First-principles data

DFT-PBEsol predicts that C40 CrSi2 (-1% uniaxial strain along [11-20]) has a volume of 11.5 Å³/atom. In experiments on unstrained CrSi2 (P6422), the volume is 12.02 Å³/atom (diffraction). MACE-MPA-0 (machine-learned potential) gives PbMn4Se2Te3 (space group I-4m2) a formation energy of -0.27 eV/atom. r2SCAN+D3(BJ) gives C10H8BrAs3O2 (space group P21/m) a theoretical band gap of 1.71 eV. MACE-MPA-0 (machine-learned potential) predicts that TaNb2W4Cu (space group R-3m) has a volume of 16.4 Å³/atom. PBEsol+DMFT gives Ti2GaN (space group P63/mmc) (+1.5% uniaxial strain along [0001]) a largest lasting moment of a d shell in the paramagnet of 0.069 μB, a largest instantaneous moment of a d shell of 1.548 μB and a mass enhancement of the quasiparticles of 1.173. PET-OMat-S+D3(BJ) (machine-learned potential) predicts that Ca4N2HBr (space group R-3m) has a bulk modulus of 55 GPa. B3PW91 gives Li2TlCl5 (space group I4mm) a theoretical smallest direct gap of 3.721 eV and a median energy of the optical transitions of 10.76 eV. DFT (LDA) predicts that Ne (space group Im-3m) (+3% biaxial strain in the (001) plane) has an electron effective mass of 0.72 m_e. As measured, unstrained Ne (solid, Fm-3m) has an electron mass of 0.5 m_e (from Wannier series of methyl iodide impurity, impurity absorption spectra). r2SCAN+rVV10 gives GeSbTe3 (space group P21/m) (+2.25% shear strain between [010] and [100]) an energy relative to the unstrained cell of 0.964 meV/atom and a shear stress of 0.320 GPa. DFT-HSE06 gives Mg2Pt9Au (space group P4/mmm) a bulk modulus of 216 GPa. DFT (LDA) gives tetragonal CsAuBr3 perovskite (space group I4/mmm) an electron effective mass of 0.18 m_e. r2SCAN+D3(BJ) gives CBrN (space group R3m) a volume of 21.7 Å³/atom. DFT-HSE06 predicts that Ca2TiSnPN3 (space group Pm) (+2.4% biaxial strain in the (001) plane) has a theoretical smallest direct gap of 1.008 eV, an energy relative to the unstrained cell of 4.611 meV/atom and a mean in-plane stress, positive in tension of 1.478 GPa. DFT (LDA) gives Y5Ga3 (space group P63/mcm) a theoretical band gap of 0.00 eV. DFT-PBEsol predicts that LaMnNP (space group P4/nmm) (spins alternating (110) planes) has a density of 6.878 g/cm³ and a mean distance to the nearest neighbour of 2.042 Å. PET-OMAD-S (machine-learned potential) gives RbAgHgTe2 (space group I-4m2) a formation energy of -0.41 eV/atom. PBEsol+D3 gives Rb2SrF2I2 (space group I4/mmm) (remark: without LO-TO splitting) a highest zone-center phonon of 299 cm-1. DFT-r2SCAN predicts that CuIn4ScO8 (space group F-43m) (on the lattice of CuIn4AlO8) (remark: doubtful: the average over energy may be far from the value at the Fermi level itself, and can even change the other way) has a density of states within about 0.4 eV of the Fermi level of 0.500 states/eV per atom. DFT (LDA) predicts that Nb4Ir4Ga2BiSb (space group I-4) has a theoretical band gap of 0.31 eV. DFT-r2SCAN predicts that Mn2MoN (space group R3m) (+2% biaxial strain in the (11-20) plane) has a density of states within about 0.2 eV of the Fermi level of 0.778 states/eV per atom, a mean Fermi velocity of 2.672 10⁵ m/s, a spin polarisation near the Fermi level of -8.31 % and a largest spin moment on one atom of 2.854 μB. SCAN+rVV10 gives ordered Hg0.4Zn0.6S0.2Se0.8 (space group R3m) (remark: doubtful: it includes the strain energy of another functional's geometry) a formation energy of -0.52 eV/atom. DFT-PBEsol gives MgLaNi4 (space group F-43m) a theoretical band gap of 0.00 eV. Experimentally, it has a band gap of 0 eV (a metal, no gap). DFT-PBEsol predicts that CrFe3 (space group Pm-3m) (remark: doubtful) has an elastic Debye temperature of 625.6 K. SCAN+rVV10 gives MgScInAl (space group Pmmm) a formation energy of -0.44 eV/atom.